Calculated properties

At the LAK level, Zr<sub>3</sub>N<sub>4</sub> [R-3m, rhombohedral] shows a volume of 12.7 Å³ per atom. In experiments on Zr3N4 (I-43d), the volume is 10.94 Å³/atom (diffraction).

At the DFT (LDA) level, Cs<sub>2</sub>SrPb<sub>2</sub>Se<sub>4</sub> [C2/m, monoclinic] ((001)-plane biaxial strain: -0.5%) shows a volume of 33.5 Å³ per atom.

At the r²SCAN+rVV10 level, Ti<sub>2</sub>MoNi [Cmmm, orthorhombic] shows a volume of 14.5 Å³ per atom.

At the PET-OMAD-S (machine-learned potential) level, geikielite (MgTiO<sub>3</sub>) shows a volume of 10.2 Å³ per atom. Experimentally, it has a volume of 10.25 Å³/atom (diffraction).

At the DFT-r2SCAN level, PbZrO<sub>3</sub> [Imma, orthorhombic] shows a volume of 14.2 Å³ per atom. In experiments on PbZrO3 (Pbam), the volume is 14.27 Å³/atom (100 K, diffraction).

At the SCAN+rVV10 level, PdIn [P63/mmc] shows a volume of 19.9 Å³ per atom.

At the vdW-DF-C09 level, Na2AlGaTe4 [I-42m] shows a volume of 27.8 Å³ per atom.

According to DFT-r2SCAN, BaWO<sub>4</sub> [I4<sub>1</sub>/amd, tetragonal] has a volume of 19.3 Å³ per atom.

At the HSE12s level, Sc<sub>3</sub>Rh<sub>3</sub>Fe<sub>2</sub>CoCd<sub>3</sub> [Imm2, orthorhombic] (remark: doubtful: it relaxed to a cell whose proportions differ from the given one's by over 8%) shows a volume of 17.0 Å³ per atom.

According to rVV10, In<sub>2</sub>Ga<sub>2</sub>Se<sub>3</sub>Te [Cm, monoclinic] ((100)-plane biaxial strain: -1%) has a volume of 29.3 Å³ per atom.

According to DFT-PBEsol, PtSe<sub>2</sub> [Fd-3m, cubic] has a volume of 23.6 Å³ per atom. Experimentally, PtSe2 (P-3m1) has a volume of 20.18 Å³/atom (diffraction).

At the DFT-PBEsol level, Mg<sub>2</sub>Sb<sub>2</sub>O<sub>7</sub> [C2/m, monoclinic] shows a volume of 13.7 Å³ per atom.

According to rMS-RPBEl, MgZnS2 [Pmc21] has a volume of 21.8 Å³ per atom.

According to DFT-r2SCAN, GaAlBSb<sub>3</sub> [C222<sub>1</sub>, orthorhombic] has a volume of 25.0 Å³ per atom.

At the HSE12s+SOC level, Hf2S [P63/mmc] (-1.2% biaxial strain in the (10-10) plane) shows a volume of 19.1 Å³ per atom.

According to optPBE-vdW, CrMn<sub>2</sub>Ni [P4/mmm, tetragonal] (uniaxial strain ε = +0.75% along [100]) (remark: doubtful) has a volume of 12.1 Å³ per atom.

At the MS-B86bl level, IrRhSn<sub>4</sub> [P4/mmm, tetragonal] shows a volume of 21.3 Å³ per atom.

At the rev-vdW-DF2 level, TaSe2 [R-3m] shows a volume of 22.6 Å³ per atom. As measured, TaSe2 (P63/mmc) has a volume of 21.75 Å³/atom (diffraction).

According to DFT-r2SCAN, Cs<sub>2</sub>MgPbCl<sub>6</sub> [Fm-3m, cubic] has a volume of 30.7 Å³ per atom.

At the DFT (LDA) level, Ti<sub>3</sub>NbRu<sub>4</sub> [Pmmm, orthorhombic] shows a volume of 14.2 Å³ per atom.

According to DFT-r2SCAN, Sc2PtO2 [I4/mmm] has a volume of 14.3 Å³ per atom.

At the HSE06+D3 level, SiH<sub>3</sub>I [Pmn2<sub>1</sub>, orthorhombic] (under an applied pressure of 3 GPa) shows a volume of 15.7 Å³ per atom. Experiment gives SiH3I (P21/c) at ambient pressure a volume of 19.59 Å³/atom (diffraction).

At the DFT-PBEsol level, NbSi<sub>3</sub>C<sub>3</sub>Sn [Pm, monoclinic] shows a volume of 13.6 Å³ per atom.

At the DFT (LDA) level, VGa [Cmmm, orthorhombic] shows a volume of 13.2 Å³ per atom.

At the MACE-MPA-0 (machine-learned potential) level, ordered In<sub>0.2</sub>Ga<sub>0.8</sub>P [R3m, rhombohedral] shows a volume of 22.0 Å³ per atom.

At the MACE-MPA-0 (machine-learned potential) level, Sr<sub>4</sub>Zr<sub>3</sub>PbO<sub>12</sub> [Im-3m, cubic] shows a volume of 15.0 Å³ per atom.

According to OFR2, KSeO<sub>2</sub>F [P2<sub>1</sub>/m, monoclinic] has a volume of 17.7 Å³ per atom.

According to DFT-HSE06, BaWAs<sub>3</sub> [C2/m, monoclinic] has a volume of 28.7 Å³ per atom.

At the r²SCAN+D3(BJ) level, Cd<sub>3</sub>SnSe<sub>4</sub> [I-42m, tetragonal] (uniaxial strain ε = -1% along [100]) shows a volume of 30.6 Å³ per atom.

According to vdW-DF, LaInTe<sub>2</sub> [R3m, rhombohedral] (uniaxial strain ε = -2% along [11-20]) has a volume of 41.1 Å³ per atom.

According to DFT-r2SCAN, ScInAl<sub>2</sub>N<sub>4</sub> [P-4m2, tetragonal] has a volume of 12.6 Å³ per atom.

At the DFT (LDA) level, Cd<sub>2</sub>Hg<sub>4</sub>Se<sub>3</sub>S<sub>3</sub> [P1, triclinic] shows a volume of 26.2 Å³ per atom.